Formula, Symmetry, System, experiment, Theory, Remark, Result
cubic CsCdBr₃, -, on the lattice of CsGeBr3, -, LDA (VWN), doubtful, hole conductivity effective mass (directional harmonic mean) 1.228 m_0
SmYO₂F₂, R3m, -, -, PBEsol, -, density of states at the Fermi energy 1.857 states/eV per atom; spin polarization around the Fermi energy 100 %; maximum spin magnetic moment on a single atom 4.920 μ_B
Hg₄BeSeTe₄, R3m, -, -, PET-OMAD-S (machine-learned potential), -, modulus of rigidity (Hill average) 13.23 GPa; Hill Young's modulus EH 36.10 GPa; C11 62.05 GPa; C12 33.16 GPa; C13 32.66 GPa; C33 82.63 GPa
ZrO₂, Pnma, -, -, GLLB-SC, -, electron effective mass m* 0.91 m_0
B2 CoAl, Pm-3m, -, bulk modulus = 162 GPa (CsCl type), r²SCAN, -, bulk modulus K 196 GPa
rhombohedral Sb, R3̄m, -0.75% uniaxial strain along [0001], "unstrained Sb (R-3m): volume = 30.21 Å³/atom (299 K, diffraction)", PBEsol, -, V/N 29.4 Å³/atom
CdAg3, I4/mmm, -, -, PW91, -, V/N 18.2 Å³/atom
HfSSe, P3m1, -, -, GW (G0W0 from PBE), -, calculated min. direct gap 2.567 eV
monoclinic NaOH, -, -, -, GW (G0W0 from PBE), -, calculated min. direct gap 5.656 eV
Co₂P, Pnma, -, volume = 10.92 Å³/atom (diffraction), PET-OMat-S (machine-learned potential), -, V/N 10.7 Å³/atom
Cd₄Zn₂S₅Te, P3m1, at 2 GPa, -, PBE, -, V/N 24.7 Å³/atom
Ni₈GeSi₇, Pm, +1.5% uniaxial strain along [100], -, PBEsol, doubtful, strain energy per atom 1.485 meV per atom